First-principles data

With PBEsol, we obtain for Ti₂GeNiSi₂ (space group No. 5) an average volume per atom of 14 Å³/atom.
With r2SCAN, we obtain for the (10-10) surface of 211 MAX phase Nb₂AlC (10.8 Å thick layer) (remark: doubtful: it includes the strain energy of another functional's geometry) a γ_surf of 3.0 J/m^2.
Calculations on cuprite (Cu₂O) with r2SCAN yield a lattice constant a of 4.256 Å, a density ρ of 6.162 g/cm3, an average nearest-neighbor distance of 1.843 Å and a shortest interatomic distance of 1.843 Å. As measured, Cu2O (Pn-3m) has a = 4.27 Å and a density of 6 g/cm³ (cubic).
Calculations on a neutral O vacancy in alpha-quartz SiO2 (space group P3221) (27-atom cell, O-rich) with MACE-MPA-0 (machine-learned potential) yield a defect formation energy of 5.9 eV.
With PBE, we obtain for a neutral As-on-Zn antisite (As_Zn) in K₄ZnAs₂ (space group No. 166) (28-site supercell) a total magnetic moment per cell of 1 Bohr magnetons and a largest local spin magnetic moment μ_spin of 0.157 Bohr magnetons.
Calculations on YRh₃C (space group No. 221) with PBEsol yield a lattice constant a of 4.122 Å. In experiments on YRh3C (Pm-3m), a = 4.126 Å (powder).
With PBEsol, we obtain for the (001) surface of W₂MoSi₆ (space group No. 21) (13.2 Å thick layer) an average nearest-neighbor distance of 2.496 Å, a separation of the film's two opposite outermost atomic planes of 11.08 Å and a shortest interatomic distance of 2.430 Å.
With HSEsol, we obtain for Cd substituting for Al (Cd_Al) in In₂AlN₃ (space group No. 156) (1 of 4 replaced) (remark: doubtful: a missing or small moment may come from starting with too little spin, or none) a calculated largest spacing between adjacent energy levels near the Fermi level of 1.147 eV, a calculated gap between the highest occupied and lowest unoccupied levels of 0.000 eV, a total magnetic moment per cell of 0.000 Bohr magnetons and a largest local spin magnetic moment μ_spin of 0.001 Bohr magnetons.
Calculations on a sheet of orthorhombic TlF (space group Pbcm) (3 layers) with LDA yield a valence band maximum below the vacuum level of 5.9 eV.
Calculations on the (001) surface of Ni3Cd2Sn2 (space group C2/m) (9.8 Å film) with PBEsol (remark: doubtful: it includes the strain energy of another functional's geometry) yield a γ_surf of 1.1 J/m^2.
Calculations on Pt substituting for Rh (Pt_Rh) in MoRh (space group No. 166) (-1% (0001) biaxial strain ({111} of the parent cubic lattice), 1 out of 16 replaced) with r²SCAN+rVV10 yield a D(E) averaged from about 0.4 eV below to about 0.4 eV above EF of 0.900 states/eV per atom.
With PET-OMat-S (machine-learned potential), we obtain for AuCuSn8 (space group C222) a lowest optical-branch frequency at the BZ center (negative for an imaginary mode) of 35.50 1/cm.
With PBE, we obtain for RuCuAl₁₂ (space group No. 38) a D(E) averaged from about 0.4 eV below to about 0.4 eV above EF of 0.416 states/eV per atom.
Calculations on PdPtF₆ (space group No. 148) with PET-MAD-S 1.6 (machine-learned potential) yield a formation energy from the elements of -1.4 eV/atom.
With rSCAN, we obtain for HfTa₂ZrSi₄ (space group No. 25) (biaxially strained by +2% in the (001) plane ({10-10} in parent hexagonal indices)) a D(E) averaged from about 0.4 eV below to about 0.4 eV above EF of 0.404 states/eV per atom.
With PBE, we obtain for a neutral Zn vacancy in ZnSiO3 (space group C2/m) (30-atom cell) a mean outward displacement of first-shell atoms from the defect site of 0.087 Å and a greatest distance moved by any host atom of 0.251 Å.